## In2Ti3N4 (space group P-3m1)
DFT (LDA) results
shear modulus: 78 GPa
Young's modulus: 200 GPa

## Li2CuAs (space group F-43m)
DD-r²SCANH with spin-orbit coupling results
theoretical band gap: 1.4 eV

## pyrochlore bismuth zirconate
HSEsol results
formation energy: -2.5 eV per atom

## InSbSe3 (space group Pnma), (001) surface
HSE06, as a correction to r²SCAN+rVV10 results
ionisation energy by HSE06: 5.90 eV
electron affinity by HSE06 at the most stable face: 4.41 eV

## uranyl dichloride (UO2Cl2) (space group Pnma)
r²SCAN+rVV10 results
shear modulus: 19 GPa
Young's modulus: 47 GPa

## niobium tetratelluride (NbTe4) (space group P4/mcc)
r²SCAN+rVV10 results
volume: 30 Å³ per atom
experimental value: volume = 27.67 Å³/atom (diffraction)

## Bi4Ge6O17Se (space group P1)
r²SCANh results
net magnetic moment: 0.0 μB per atom

## 10H-carborundum (space group P3m1)
DFT-HSE06 results
volume: 10 Å³ per atom
experimental value: volume = 10.34 Å³/atom (diffraction)

## MoReO6 (space group P4/mmm)
DFT-r2SCAN results
formation energy: -1.9 eV per atom

## Ba6CaNi2W3O18 (space group P-3m1)
DFT-r2SCAN results
formation energy: -2.8 eV per atom

## Ir4Zn3Ga (space group Im-3m)
DFT-r2SCAN results
density: 15.83 g/cm³
energy above competing phases: 30 meV/atom
cohesive energy: 4.76 eV/atom
states at Fermi level: 0.35 per eV per atom

## Lu2Ge2Se5 (space group P-3m1)
r²SCAN+D4 results
formation energy: -1.2 eV per atom